Computed values

wurtzite gallium phosphide (P63mc), +2.4% uniaxial strain along [11-20]
functional: DFT-LDA
calculated E_g: 1.0 eV
measured: GaP (P63mc): band gap = 2.19 eV (nanostructure, film, 10 K, photoluminescence excitation)

LaYO3 (lanthanum yttrium oxide) (P3m1), +0.75% uniaxial strain along [0001]
functional: GGA-PBEsol
calculated E_g: 4.0 eV

ordered Zr0.5Hf0.5O2 (P-4m2), on the lattice of ZrTiO4
functional: GGA-PBE
mean nearest-neighbour distance: 2.049 Å
⟨d⟩ from the Hf site to its 4 NNs: 2.044 Å

B5P3Sb2 (R3m)
functional: DFT-LDA
calculated lowest direct band-gap energy E_dir: 1.370 eV